| compound | symmetry | method | remark | ω_max(Γ) [1/cm] | measured |
|---|---|---|---|---|---|
| spinel zinc manganese oxide | - | optB86b-vdW | without LO-TO splitting | 648 | highest zone-centre phonon = 679 cm⁻¹ (tetragonal spinel, ceramic, 300 K, micro-Raman scattering) |
| magnesium monoxide (MgO) | - | LAK | without LO-TO splitting | 402 | highest zone-centre phonon = 401 cm⁻¹ (rocksalt, powder, IR absorption) |
| tetragonal yttrium(III) phosphate | - | vdW-DF-cx | without LO-TO splitting | 1028 | highest zone-centre phonon = 1056 cm⁻¹ (295 K, micro-Raman) |
| common salt (NaCl) | - | revPBE+D3 | without LO-TO splitting | 181 | NaCl (Fm-3m): highest zone-centre phonon = 164 cm⁻¹ (film, far-infrared transmission) |
| V2GeC | P63/mmc | r2SCAN-L | without LO-TO splitting | 655 | - |
| zircon-type holmium(III) phosphate | - | r2SCAN+D4 | without LO-TO splitting | 1068 | highest zone-centre phonon = 1055 cm⁻¹ (295 K, micro-Raman) |
| rock-salt indium(II) telluride | - | PBEsol, harmonic, on the crystal relaxed again in that | without LO-TO splitting | 89 | - |
| rock-salt europium sulphide | Fm-3m | AM05 | without LO-TO splitting | 216 | zone-centre TO phonon = 178 cm⁻¹ (300 K) |
| KYbW2O8 | C2/c | r2SCAN+rVV10 | without LO-TO splitting | 939 | - |
| diamond-cubic Ge | Fd-3m | SCAN | without LO-TO splitting | 298 | highest zone-centre phonon = 301 cm⁻¹ (Raman spectroscopy) |
| franklinite (zinc iron oxide) | - | rev-vdW-DF2 | without LO-TO splitting | 686 | highest zone-centre phonon = 647 cm⁻¹ (spinel, 300 K, Raman spectroscopy) |
| fluorite cadmium difluoride | Fm-3m | DFT-PBE | without LO-TO splitting | 285 | highest zone-centre phonon = 315 cm⁻¹ (300 K, Raman scattering) |
| m-lanthanum orthovanadate | - | MS2 | without LO-TO splitting | 893 | highest zone-centre phonon = 881 cm⁻¹ (monazite, infrared) |
| scheelite-type SrMoO4 | I41/a | vdW-DF2 | without LO-TO splitting | 835 | highest zone-centre phonon = 887 cm⁻¹ (powder, Raman) |
| 2H-tungsten(IV) selenide | - | vdW-DF3-opt2 | without LO-TO splitting | 301 | highest zone-centre phonon = 310 cm⁻¹ (resonant Raman scattering) |
| Cu2CoSnS4 | I-42m | r2SCAN0 | without LO-TO splitting | 367 | - |